{"formula": "NbBiO4", "sg": "P2_13", "expt.": "NbBiO4 (P-1): volume 13.55 Å³/atom (diffraction)", "xc": "r²SCAN", "atomic volume [A^3/atom]": 16}
{"formula": "ZnCuIr2MgY", "sg": "Cm", "xc": "r²SCAN", "modulus of elasticity in shear [GPa]": 57, "Young's modulus E [GPa]": 151}
{"formula": "AcRhO3", "sg": "Pm-3m", "xc": "r²SCAN", "bulk modulus B0 [GPa]": 195}
{"formula": "Ca2Ge2O8", "sg": "P-1", "xc": "r²SCAN", "formation energy from the elements [eV/atom]": -2.0}
{"formula": "LaY2GaO6", "sg": "Cmc21", "xc": "r²SCAN", "atomic volume [A^3/atom]": 14}
{"formula": "Ga2BiO5", "sg": "Pnnm", "xc": "r2SCAN+rVV10", "volumetric mass density [g cm⁻³]": 7.77, "energy relative to competing phases [meV per atom]": 53, "atomization energy per atom [eV/atom]": 4.59}
{"formula": "ilmenite-type VCuO3", "sg": "R-3", "xc": "r²SCAN", "magnetic moment [Bohr magnetons per atom]": 0.0}
{"formula": "Bi3Sn2Cu", "sg": "P-3m1", "xc": "r2SCAN+rVV10", "magnetic moment [Bohr magnetons per atom]": 0.0}
{"formula": "Mo3Sr5O12", "sg": "P2_1/c", "xc": "r²SCAN", "bulk modulus B0 [GPa]": 143}
{"formula": "MnZrSb", "sg": "F-43m", "xc": "r²SCAN", "modulus of elasticity in shear [GPa]": 48, "Young's modulus E [GPa]": 122}
{"formula": "Cu8YSr3O16", "sg": "P-4", "case": "double counting: following, bands: pbesol, kelvin: 600", "xc": "PBEsol+DMFT at 600 K", "magnetic-ion character at the poorer band edge in DMFT, set to 0 if gapless or if a wide band determines the gap [%]": 0.00}
{"formula": "RuAg3Cl6", "sg": "P2_1/c", "xc": "r2SCAN+rVV10", "formation energy from the elements [eV/atom]": -0.7}
{"formula": "MgO", "sg": "P63/mmc", "expt.": "MgO (Fm-3m): cohesive energy 1000 kJ/mol; MgO (magnesia, Fm-3m): density 3.58 g/cm³", "xc": "r2SCAN+rVV10", "volumetric mass density [g cm⁻³]": 3.58, "atomization energy per atom [eV/atom]": 5.24}
{"formula": "Mg5Sn(CN2)6", "sg": "P-3m1", "xc": "r²SCAN", "calculated Eg [eV]": 1.7}
{"formula": "Nb3Fe2CoB", "sg": "Fd-3m", "xc": "r²SCAN", "highest magnetic moment on any atom [μB]": 2.87, "saturation magnetic polarisation Js [T]": 0.72, "absolute spin polarisation at the Fermi level [%]": 38, "min(E_non-FM) − EFM [meV per magnetic atom]": 152}
{"formula": "Rh2MgCaO5", "sg": "Pmc2_1", "xc": "r²SCAN", "formation energy from the elements [eV/atom]": -1.9}
{"formula": "Fe3SbO6", "sg": "P-3", "xc": "r2SCAN+U+rVV10", "atomic volume [A^3/atom]": 14}
{"formula": "Zn3Sb2As4", "sg": "P2_1/c", "xc": "r2SCAN+rVV10", "calculated Eg [eV]": 0.5}
{"formula": "Fe3LaSrO7", "sg": "Cmm2", "xc": "r2SCAN+U", "formation energy from the elements [eV/atom]": -2.4}
{"formula": "TaNdNaKO5", "sg": "P4/nmm", "xc": "r2SCANh", "remark": "4f levels left out", "calculated minimum vertical gap between the valence and conduction bands [eV]": 4.76, "calculated Eg^SOC [eV]": 4.76}
{"formula": "BeP", "sg": "F-43m", "xc": "r²SCAN", "formation energy from the elements [eV/atom]": 0.1}
{"formula": "MnPoO3", "sg": "Pbca", "xc": "r2SCAN+U", "modulus of elasticity in shear [GPa]": 22, "Young's modulus E [GPa]": 61}
{"formula": "RuMn22B6", "sg": "Cm", "xc": "r²SCAN", "volumetric mass density [g cm⁻³]": 6.96, "energy relative to competing phases [meV per atom]": 53, "atomization energy per atom [eV/atom]": 4.11, "N(EF) [per eV per atom]": 0.44}
{"formula": "Au3PdTi", "sg": "Cm", "xc": "r²SCAN", "magnetic moment [Bohr magnetons per atom]": 0.0}